Within r²SCAN, Au3 Ni2 Sr1 (space group P6/mmm) is found to have a formation enthalpy of -0.28 eV/atom. Within WC, C2 La6 Sb1 Sn1 (space group Fm-3m) is found to have a formation enthalpy of -0.55 eV/atom. Within HSE, Al1 Ni1 (space group R-3m) (remark: doubtful: it includes the strain energy of another functional's geometry) is found to have a formation enthalpy of -0.45 eV/atom. Experimentally, Al1 Ni1 (β, Pm-3m) has a formation enthalpy of -118.5 kJ/mol. Ge3 Si1 Ti2 (space group C2) was studied in PET-OMAD-S (machine-learned potential), where its formation enthalpy equals -0.55 eV/atom. Within PET-OMat-S (machine-learned potential), ReGe (space group P213) is found to have a formation enthalpy of 0.12 eV/atom. Within GGA-PBEsol, Ge1 H6 Sr1 (space group Fm-3m) is found to have a formation enthalpy of 0.08 eV/atom. Within HSE, F6 Ga1 Sb1 (space group R-3) (remark: doubtful: it includes the strain energy of another functional's geometry) is found to have a formation enthalpy of -2.51 eV/atom. Cs3Rb3Bi2 (space group P3m1) was studied in vdW-DF2 (remark: doubtful: it includes the strain energy of another functional's geometry), where its formation enthalpy equals -0.53 eV/atom. Within PET-OMat-S (machine-learned potential), Ge1 S2 (space group P3<sub>1</sub>21) (remark: doubtful: it includes the strain energy of another functional's geometry) is found to have a formation enthalpy of -0.23 eV/atom. When Ge1 S2 (P21/c) is measured, the formation enthalpy is -125 kJ/mol (at 298 K, by fluorine bomb calorimetry). Zr4PbC2Se (space group P-6m2) was studied in TM (remark: doubtful: it includes the strain energy of another functional's geometry), where its formation enthalpy equals -1.07 eV/atom. Ta5 V3 (space group P4/mmm) was studied in PET-OMat-S (machine-learned potential), where its formation enthalpy equals 0.03 eV/atom. Within SOGGA11, Al1 Ta2 W8 (space group C2/m) (remark: doubtful: it includes the strain energy of another functional's geometry) is found to have a formation enthalpy of -0.01 eV/atom.